DFT results

Within r²SCAN, AlK₃P₂ (Ibam) (biaxially strained by +0.8% in the (001) plane) is found to have a unit-cell parameter a of 7.739 Å, a cell parameter along the b axis of 14.22 Å, a c of 6.382 Å, a density of 1.950 g/cm³, an average nearest-neighbor distance ⟨dNN⟩ of 2.816 Å and a shortest K–neighbor distance in the first coordination shell of 3.185 Å.
AgInAu (R3̄m) was studied in HSE06, where its theoretical band-gap energy equals 0.00 eV.
CuSc₆P₂ (P6̄2m) was studied in PBEsol, where its mean atomic volume equals 18.4 Å^3/atom.
Within PBEsol, Cs₂TeBr₃Cl₃ (Cm) (remark: doubtful: it relaxed to a cell whose proportions differ from the given one's by over 8%) is found to have a frequency of the lowest Γ-point optical mode (negative values denote imaginary frequencies) of 24.78 cm-1, an average high-frequency dielectric constant of 3.780 and a long-wavelength index of refraction (isotropic average) of 1.944.
Within r²SCAN, Ga₂Pt₄Ca₃Sr (C2) is found to have a mean atomic volume of 21.8 Å^3/atom.
Pt4SiGe3 (Pmm2) was studied in SOGGA, where its formation enthalpy equals 0.40 eV per atom.
Within HISS, VMgO₃ (Cmcm) is found to have a theoretical band-gap energy of 5.41 eV.
K2NiF4-type Ca₂SiO₄ was studied in HSE06, where its unit-cell parameter a equals 3.570 Å, its c equals 11.65 Å, its density equals 3.852 g/cm³, its average nearest-neighbor distance ⟨dNN⟩ equals 1.944 Å and its average distance from Si to its 6 nearest neighbors equals 1.791 Å. Experiment gives it a = 3.564, c = 11.66 Å (powder). Experiment gives Ca2SiO4 (II, orthorhombic) a density of 3.28 g/cm³ (298 K).
Within LDA, Sn₃CaSrO₈ (Cm) is found to have a theoretical direct band gap of 2.772 eV.
Within WC, Zr4TiZn (P4/mmm) is found to have a DOS within ~0.2 eV of EF of 1.281 states/eV per atom.
MnFe2Co3 (P4/mmm) was studied in LDA, where its DOS within ~0.2 eV of EF equals 0.340 states/eV per atom, its spin polarization ratio near the Fermi energy equals 17.49 % and its highest spin moment of any atom equals 3.336 μ_B.
Within r²SCAN, AlAgSiSe₄ (I4̄) is found to have a unit-cell parameter a of 5.821 Å, a c of 10.23 Å, a density of 4.587 g/cm³, an average nearest-neighbor distance ⟨dNN⟩ of 2.361 Å, a shortest Si–neighbor distance in the first coordination shell of 2.290 Å and a longest Si–X distance (X = first-shell neighbor) of 2.290 Å.
Within HSE06, CuYO₃ (R3̄c) is found to have a theoretical band-gap energy of 0.00 eV.
Cs2TiCl4Br2 (C2/m) was studied in PBEsol, where its theoretical direct band gap equals 1.933 eV.
Within r²SCAN, In2Al3As4Sb (Cm) is found to have a formation enthalpy of -0.46 eV per atom.
TiSiO₄ (P2/c) (keeping the SnSiO₄ lattice) was studied in PBEsol, where its theoretical band-gap energy equals 2.03 eV.